Computed values

Hf5MoN6 (space group C2/m)
functional: r²SCAN
V/N: 11.4 Å^3/atom

Lu3Pt4 (space group R-3)
functional: r²SCAN+rVV10
V/N: 19.0 Å^3/atom

rhombohedral ordered Mg0.9375Cd0.0625SnO3 (space group R3)
functional: r²SCANh
V/N: 11.3 Å^3/atom

triclinic MnV2TeO7 (space group P-1)
functional: r²SCAN
V/N: 13.0 Å^3/atom
experiment: volume = 13.02 Å³/atom (295 K, diffraction)

monoclinic HfTaSe4 (space group C2/m)
functional: r²SCAN
V/N: 24.7 Å^3/atom

AgFe2Cl6 (space group C2)
functional: r²SCAN+U+rVV10
V/N: 25.1 Å^3/atom

Hf4C3 (space group R-3m)
functional: r²SCAN
V/N: 14.2 Å^3/atom

InSbSe (space group P-3m1)
functional: r²SCAN+rVV10
V/N: 31.5 Å^3/atom

tetragonal Ga4SnSb2Te (space group I-4)
functional: r²SCAN
V/N: 29.4 Å^3/atom

orthorhombic Sc15OsMo8O48 (space group Fmm2)
functional: r²SCAN
V/N: 11.6 Å^3/atom

tetragonal NbBe8Sn7As16 (space group I-4)
functional: r²SCANh
V/N: 22.0 Å^3/atom

hexagonal LaPt2B (space group P6_222)
functional: r²SCAN
V/N: 17.8 Å^3/atom
experiment: volume = 17.38 Å³/atom (diffraction)

hexagonal Zr6AlTe2 (space group P-62m)
functional: PBEsol
V/N: 21.4 Å^3/atom

orthorhombic Sr2Rh3 (space group Cmce)
functional: r²SCAN
V/N: 22.4 Å^3/atom

orthorhombic Rh3SnBi2 (space group Cmcm)
functional: r²SCAN
V/N: 20.4 Å^3/atom

orthorhombic ZnSnP14 (space group Pnma)
functional: HSE06
V/N: 21.3 Å^3/atom

SrPb2Cl6 (space group Pnma)
functional: r²SCAN
V/N: 26.4 Å^3/atom

monoclinic V15WC8 (space group Cm)
functional: r²SCAN
V/N: 10.9 Å^3/atom

monoclinic Ba7Sr8CuO16 (space group C2/m)
functional: r²SCAN0
V/N: 18.3 Å^3/atom

monoclinic Pd8Cu2In (space group C2/m)
functional: r²SCAN
V/N: 14.7 Å^3/atom

HgSnF6 (space group R-3)
functional: r²SCAN+rVV10
V/N: 14.5 Å^3/atom

orthorhombic Zr2SnO5 (space group Pmmn)
functional: r²SCAN
V/N: 13.4 Å^3/atom

hexagonal Co2Ta9S6 (space group P-62m)
functional: r²SCAN
V/N: 17.8 Å^3/atom

trigonal LuGa8V7O24 (space group P-3m1)
functional: r²SCAN+U
V/N: 10.5 Å^3/atom